Simulation summary

CsKLi4Se2S (P4/nmm) by HSE06 => computed Eg^dir 2.77 eV, computed E_gap with SO coupling 2.62 eV, mass density 3.10 g/cm3, ΔE vs. competing phases 44 meV per atom
LiGeO2F (Pbca) by r²SCAN+rVV10 => magnetization M 0.0 Bohr magnetons per atom
hexagonal VNb₁₀TiB₂₄ (#187) by r2SCAN => magnetization M 0.0 Bohr magnetons per atom
W2SeS3 (P63/mmc) by HSE06 => computed Eg^dir 2.06 eV, computed E_gap with SO coupling 1.63 eV
trigonal Th₂PtN₂ (#164) by r²SCAN+D4 => mass density 11.70 g/cm3
tetragonal ZnBaSi (#109) by r2SCAN => enthalpy of formation -0.4 eV atom⁻¹
CaNi8Zn4 (I4/mmm), (111) surface, no spin by r2SCAN => surface energy per unit area 1.7 J/m²
orthorhombic TiZn₂Ge₂O₈ (#36) by r2SCAN => magnetization M 0.0 Bohr magnetons per atom
orthorhombic GaKSiSe₄ (#23) by r²SCAN+rVV10 => V/N 28 Å³ per atom
GdFeO3-type TiYO₃ by r²SCAN+U => magnetization M 0.2 Bohr magnetons per atom [observed: saturation moment per atom 0.168 μB (orthorhombic GdFeO3-type perovskite, single crystal, 5 K, SQUID magnetometry)]
Re7CN2 (P63/mmc) by r2SCAN => bulk elastic modulus 416 GPa
triclinic Ta₂Sr₂Rb₃Cs₂O₈F₃ (#2) by r2SCAN => mass density 4.24 g/cm3, ΔE vs. competing phases 30 meV per atom, cohesive energy 5.35 eV atom⁻¹
orthorhombic SnSeS (#62) by HSE06 => computed Eg^dir 0.87 eV
orthorhombic FeGd₂N₃ (#71), (110) facet by r2SCAN => surface energy per unit area 1.5 J/m²
hermannroseite (CaCuPO₅H) by r2SCAN => mass density 3.84 g/cm3, ΔE vs. competing phases -1 meV per atom, cohesive energy 5.07 eV atom⁻¹
orthorhombic Au₃CuTi₄ (#25), neutral missing copper atom by PBEsol => total magnetic moment difference (cell with one vacancy minus perfect cell) 0.00 μ_B
rhombohedral ScLiSe₂ (#166) by r²SCAN+rVV10 => mass density 4.28 g/cm3, ΔE vs. competing phases -71 meV per atom, cohesive energy 4.64 eV atom⁻¹
CaZrO3 (R3c) by r2SCAN => enthalpy of formation -3.6 eV atom⁻¹ [observed: CaZrO3 (Pnma): formation enthalpy -1767 kJ/mol (298 K, Kubaschewski's thermochemical tables)]
orthorhombic V₂TiC (#63) by r2SCAN => enthalpy of formation -0.4 eV atom⁻¹
RbSc13Ti6S32 (P2/m) by r²SCAN+rVV10 => bulk elastic modulus 23 GPa
orthorhombic Pt₅Si₃ (#55), (010) facet by r2SCAN => surface energy per unit area 1.2 J/m²
rhombohedral Sc₂AuAgO₄ (#166) by r²SCAN+rVV10 => bulk elastic modulus 147 GPa
NiAs-type MnAs, (202̄3) facet by r2SCAN => surface energy per unit area 0.9 J/m²
hexagonal Sn₄Zr₅ (#193) by r2SCAN => mean specific surface energy of the Wulff polyhedron 1.42 J/m², area fraction of the dominant facet family in the Wulff shape 51 %, equilibrium morphology flatness 1.09, elongation of the equilibrium crystal shape 1, Wulff shape sphericity Ψ 0.95, formation energy ΔEf for a 5 nm crystallite -0.400 eV atom⁻¹